Simulation summary

formula  space group  case  observed  theory  remark  result
tetragonal Ni8B3C  P422  -  -  r²SCAN  without LO-TO splitting  top optical phonon 561 cm⁻¹
Li2BaTe2  P-3m1  -  -  WC  -  calculated band gap 1.98 eV
Co2InGe2  C2/m  -  -  r²SCAN  -  density of states within about 0.4 eV of the Fermi level 0.441 states/eV per atom; highest zone-centre vibration of the computed cell 321.0 cm⁻¹
orthorhombic Al4P3Sb  Amm2  uniaxially strained by +2% along [100]  -  PBEsol  -  volume 22.6 Å³ per atom
cubic BaAl2  Fd-3m  -  a = 8.702 Å  r²SCAN  -  density 4.122 g/cm³; mean distance to the nearest neighbour 3.182 Å; lattice constant a 8.511 Å; mean distance from the Al site to its 6 nearest neighbours 3.009 Å
orthorhombic MgZn2Se3  Cmc21  cell parameters taken from MgZn2S3  -  optB88-vdW  -  calculated band gap 2.44 eV
cubic AgIF6  Fm-3m  -  -  r²SCAN  -  energy of formation -1.50 eV per atom
rhombohedral LaHF2  R3m  -  -  SCAN  doubtful: it includes the strain energy of another functional's geometry  energy of formation -3.13 eV per atom
trigonal KCdTlCl6  P312  -  -  PET-MAD-S 1.6 (machine-learned potential)  -  lowest optical phonon at the zone centre (negative if imaginary) 48.00 cm⁻¹
rhombohedral K2BaMo2O8  R-3m  -  -  r²SCAN  without LO-TO splitting  top optical phonon 920 cm⁻¹
ScInN2  I41/amd  -0.75% biaxial strain in the (001) plane  -  r²SCAN  -  volume 12.0 Å³ per atom
Cu7In  Fm-3m  -  -  PET-MAD-S 1.6 (machine-learned potential)  -  longitudinal speed of sound in a polycrystal 4.616 km/s; transverse speed of sound in a polycrystal 2.420 km/s; elastic Debye temperature 345.5 K
tetragonal AgPtPd2  P4/mmm  cell parameters taken from MgPtPd2  -  HSE06  -  calculated band gap 0.00 eV
tetragonal Pt5Au  P4/mmm  -2.4% equibiaxial strain in (001)  -  PBEsol  -  volume 15.1 Å³ per atom
tetragonal BaHgGa2Al  I-4m2  cell parameters taken from BaZnGa2Al  -  r²SCAN  -  mean distance to the nearest neighbour 2.774 Å; mean distance from the Hg site to its 4 nearest neighbours 2.692 Å
TaNi6In  P4/mmm  -  -  MACE-MPA-0 (machine-learned potential)  -  energy of formation -0.25 eV per atom
rhombohedral Zn3S2Te  R3m  -  -  PET-OMAD-S (machine-learned potential)  -  volume 22.0 Å³ per atom
triclinic LuIn2AuO6  P-1  -  -  MACE-MPA-0 (machine-learned potential)  -  bulk modulus 142 GPa
cubic MgYPdRh  F-43m  cell parameters taken from MgYPdAg  -  SG4  -  calculated band gap 0.00 eV
orthorhombic Ru3Sn2Si  Cmmm  -  -  r²SCAN  doubtful  lowest optical phonon at the zone centre (negative if imaginary) -40.55 cm⁻¹
MnCo2Sn  Fm-3m  +3.38% shear strain between [110] and [001]  unstrained MnCo2Sn (L2_1, Fm-3m): ordered moment 4 μB (for Mn)  mBEEF  -  density of states within about 0.2 eV of the Fermi level 0.526 states/eV per atom; mean Fermi velocity 4.230 10⁵ m/s; spin polarisation near the Fermi level 1.36 %; largest spin moment on one atom 3.520 μB
monoclinic HfZrS4  P2/m  -  -  vdW-DF  -  volume 24.7 Å³ per atom
cubic VRh  Pm-3m  -  -  r²SCAN  doubtful: the cell is unstable against strain in DFT  elastic constant C11 191.5 GPa; elastic constant C12 224.7 GPa; elastic constant C44 97.86 GPa
Cu2CdTiS2Se2  C2  -  -  PET-OMAD-S (machine-learned potential)  without LO-TO splitting  top optical phonon 399 cm⁻¹